First-principles data

Compound	Space group	Case	Theory	Remark	Result	observed
tetradymite Bi2Te2S	-	sheared by +1.2% between the [11-20] and [0001] axes	rVV10	-	lowest optical-branch frequency at the BZ center (negative for an imaginary mode) 34.75 cm^-1	-
CdHfZn	#107	-	r2SCAN meta-GGA	-	ab-plane electron-phonon resistivity at 300 K 13.42 uOhm cm; c-axis resistivity due to electron-phonon scattering at 300 K 31.54 uOhm cm; electron-phonon coupling parameter 0.337; electronic mean free path at T = 300 K 7.989 nm	-
PtSi4C4Sn	#156	-	HSE12s+SOC	-	theoretical bandgap 0.00 eV	-
CsK2TlCl4	#10	under biaxial strain of +1.6% in the (001) plane	r2SCAN meta-GGA	-	distance from thallium to the furthest atom in its first coordination sphere 3.304 angstrom; out-of-plane strain ε_⊥ for the (001) orientation -1.921 %	-
Rb2YScS4	#164	-	PET-MAD-S 1.6 (machine-learned potential)	without LO-TO splitting	highest Γ-point phonon frequency 344 cm^-1	-
HfNbMo2	#6	-	HSE06 hybrid DFT	-	density of states within about 0.2 eV of the Fermi energy 0.793 states/eV per atom; ⟨v_F⟩ 4.866 10⁵ m/s	-
Mn3Co	#221	-	DFT-LDA	doubtful	density of states within about 0.2 eV of the Fermi energy 1.319 states/eV per atom; ⟨v_F⟩ 2.912 10⁵ m/s	-
Pd2AuIn3	#164	-	HSE06 hybrid DFT	-	volume per atom 18.3 Å^3/atom	-
Ta2NbPt	Fm-3m	-	HSE06 hybrid DFT	doubtful: it includes the strain energy of another functional's geometry	ΔE_f -0.35 eV per atom	-
Pb5Se4Te	#166	under biaxial strain of +1% in the (0001) plane	HSE06 hybrid DFT	-	lattice parameter a 4.455 angstrom; c lattice constant 53.50 angstrom; ρ 8.013 g/cc; nearest-neighbor distance averaged over all atoms 3.116 angstrom; smallest first-neighbour distance of lead 3.099 angstrom; distance from lead to the furthest atom in its first coordination sphere 3.235 angstrom	-
Ge2Bi2S5	#164	-	DFT-LDA	without LO-TO splitting	highest Γ-point phonon frequency 276 cm^-1	-
BAl3P3As	#25	-	DFT (PBEsol)	-	K_0 94 GPa	-
HfAuZn	#187	-	DFT-LDA	-	ΔE_f -0.46 eV per atom	-
LaCaNiCu	#38	-	DFT-LDA	-	volume per atom 21.3 Å^3/atom	-
In2Ga2AlP5	I-4m2	-	DFT (PBEsol)	-	shear sound speed (polycrystalline) 3.166 km s⁻¹; elastic Debye temperature θ_D 373.6 K	-
CdZn2In2O6	#160	-	HSE06 hybrid DFT	without LO-TO splitting	highest Γ-point phonon frequency 672 cm^-1	-
BaZnO2	#152	[1-100] axis strained uniaxially by -2%	r2SCAN+rVV10	-	volume per atom 16.5 Å^3/atom	unstrained BaZnO2 (P3121): volume 16.84 Å³/atom (diffraction)
HfRh2Zn	Pmmm	-	HSE06 hybrid DFT	-	lowest optical-branch frequency at the BZ center (negative for an imaginary mode) 120.0 cm^-1	-
La2YCl3	#12	-	SevenNet-l3i5 (machine-learned potential)	doubtful: it includes the strain energy of another functional's geometry	ΔE_f -1.48 eV per atom	-
S	C2221	-	HISS	-	theoretical bandgap 2.99 eV	S (Fddd): band gap 2.6 eV (300 K)
MgPt2Zn3	#191	-	DFT-LDA	-	C33 320.0 GPa; C44 56.27 GPa; isotropic Poisson ratio (VRH) 0.343; isotropic aggregate V_P 4.477 km s⁻¹; shear sound speed (polycrystalline) 2.191 km s⁻¹; elastic Debye temperature θ_D 294.4 K	-
SrAg2Al	R-3m	-	PET-MAD-S 1.6 (machine-learned potential)	-	K_0 45 GPa	-
Pb4S3Se	Pmmm	-	HISS+SOC	doubtful: the gap is so narrow that the bands may be inverted	electron effective mass m* 0.08 mₑ	-
Cd2Sc3InO8	#166	-	CAM-B3LYP	doubtful: it includes the strain energy of another functional's geometry	energy relative to the composition-weighted average of CdIn2O4 and CdSc2O4 in their Fd-3m forms 14.59 meV per atom	-